Simulation summary

With r2SCAN+rVV10, we obtain for Li2BaSiSe4 in I-42m an atomic volume of 24.8 Å³/atom.
Calculations on NbCo2Pd in I4/mmm with r²SCAN yield an atomic volume of 13.8 Å³/atom.
With HSE06, we obtain for Ba4Sr2Ta2O11 in P1 an atomic volume of 16.7 Å³/atom.
With r²SCAN, we obtain for MnPd2O3 in Ama2 an atomic volume of 12.5 Å³/atom.
Calculations on Cs2TiCl4 in Cmcm with r²SCAN yield an atomic volume of 32.6 Å³/atom.
With r²SCAN, we obtain for LaFeNi4 in P6/mmm an atomic volume of 14.4 Å³/atom.
With r²SCAN, we obtain for HfAsTe in Immm an atomic volume of 23.5 Å³/atom.
Calculations on NaAlS2 in R-3m with r2SCAN+rVV10 yield an atomic volume of 17.6 Å³/atom.
Calculations on CsCl-type GdAu with r²SCAN yield an atomic volume of 23.7 Å³/atom. When GdAu (Pm-3m) is measured, the volume is 23.19 Å³/atom (diffraction).
Calculations on SrZnGe in P6_3/mmc with r²SCAN yield an atomic volume of 24.6 Å³/atom.
With HSE06, we obtain for KRa2Nb3O10 in Cmc21 an atomic volume of 15.8 Å³/atom.
With r²SCAN, we obtain for LiMnAlAs2 in P-4m2 an atomic volume of 20.2 Å³/atom.